According to DFT-PBE, bismuth antimonide(11-20) (R3m) (d_slab = 11.2 Å) has a calculated band gap of 0.15 eV.
According to AM05, the (11-20) surface of In2GaSb3 (P3m1) (4.5 Å film) has an ionization potential of 4.69 eV.
According to optB88-vdW, the (110) surface of V2W3 (C2/m) (8.2 Å film) (remark: doubtful: it includes the strain energy of another functional's geometry) has a surface energy of 3.46 J/m².
At the PBE+D3(BJ) level, a neutral Mo vacancy in TaMoSe4 (P-6m2) (24-atom cell) shows a density of states within about 0.4 eV of the Fermi level of 0.705 states/eV per atom.
At the DFT (LDA) level, Pt₃Ge (C2/m) shows a calculated band gap of 0.00 eV.
At the DFT-PBEsol level, GaAl3P4 (P1) (remark: doubtful: it relaxed to a cell whose proportions differ from the given one's by over 8%) shows a calculated widest gap near the Fermi level of 1.457 eV and a calculated gap between filled and empty levels of 1.457 eV.
At the SCAN level, a Sc substitutional on Zr in ZrTa₂C₃ (P-3m1) (1/4 substitution) (remark: doubtful: it includes the strain energy of another functional's geometry) shows a substitution energy of -0.07 eV.
At the SevenNet-l3i5 (machine-learned potential) level, B27 iron monoboride shows a volume of 8.0 Å³ per atom. Experiment gives it a volume of 8.23 Å³/atom (300 K, diffraction).
At the DFT-PBEsol level, neutral interstitial C in Pd₃Cu (I4/mmm) (32-site supercell) shows a largest shift of a host atom of 0.080 Å.
At the MACE-MPA-0 (machine-learned potential) level, Ga2Sc3AlB2N8 (C2) (remark: doubtful: it relaxed to a cell whose proportions differ from the given one's by over 8%) shows a transverse speed of sound in a polycrystal of 4.012 km/s and an elastic Debye temperature of 607.4 K.
According to DFT-PBEsol, a neutral C vacancy in Ge7C (C2/m) (32-atom cell) has a density of states within about 0.4 eV of the Fermi level of 0.173 states/eV per atom.
At the DFT (LDA) level, Ga₂PAs(11-20) (P3m1) (d_slab = 7.8 Å) shows a surface energy of 0.77 J/m².
According to PET-OMat-S (machine-learned potential), L12 VPt₃(111) (d_slab = 4.5 Å) has a surface energy of 1.47 J/m².
According to PET-MAD-S 1.6 (machine-learned potential), L12 Zr₃Al has an energy of mixing from Zr and Al in the Fm-3m structure of -362.4 meV/atom.
At the PET-OMat-S+D3(BJ) (machine-learned potential) level, Se (P3121) shows a bulk modulus of 25 GPa. In the lab, it shows a bulk modulus of 14.9 GPa (single crystal, high-pressure single-crystal X-ray diffraction).
At the PBEsol+D3(BJ) level, PbMg₂I₃Br₃ (Pm) shows an energy of mixing from PbMg2I6 and PbMg2Br6 in the R3m structure of 9.840 meV/atom.